Crystal & Symmetry & Theory & Result & lab value \\
\hline
Li2MgSe4Sn & Pmn21 & r²SCAN+rVV10 & calculated E_P at the smallest direct gap 1.43 eV; calculated absorption onset relative to the band gap 0.10 eV & - \\
Br2Pb3Se2 & R-3m & derived from a calculation of effective masses (r²SCAN on HSE06+D3's structure, without spin-orbit coupling) & r2SCAN hole effective mass averaged in the layer plane 0.32 m₀ & - \\
yellow thallium iodide & - & DFT-r2SCAN & electronic contribution to the dielectric constant 6.39 & electronic permittivity 7.7 (square of refractive index, labelled sodium D line) \\
AsMo2Se3Te & P-3m1 & r²SCAN+D4 & ΔH_f -0.52 eV/atom & - \\
UO3 & Pm-3m & DD-r²SCANH with spin-orbit coupling & smallest vertical gap relative to the band gap E_g, both from DD-r2SCANH 0.63 eV & - \\
GaHN2Ti4 & P3m1 & DFT-PBEsol & calculated density 5.51 g/cm3; D(E_F) 0.41 per eV per atom & - \\
AsCd3I3 & Pm & r²SCAN+rVV10 & volume 36.6 Å³/atom & - \\
ThAsS & P4/nmm & DFT-r2SCAN & ΔH_f -1.76 eV/atom & - \\
ordered LiSn0.5Ge0.5S2 & Fmm2 & r²SCAN+rVV10 & calculated density 3.39 g/cm3; formation energy with respect to competing phases 29 meV atom⁻¹; atomization energy per atom 3.76 eV/atom & - \\
LiN3 & I-4m2 & DFT-r2SCAN & calculated density 1.53 g/cm3; formation energy with respect to competing phases 74 meV atom⁻¹; atomization energy per atom 4.13 eV/atom & LiN3 (monoclinic, C2/m): density 1.83 g/cm³ \\
RbS2Y & R-3m & DFT-r2SCAN & volume 27.4 Å³/atom & volume 26.95 Å³/atom (302 K, diffraction) \\
Heusler HfPd2Sn & - & r²SCAN, from the optical spectrum & Drude plasma energy ħω_p 4.34 eV & - \\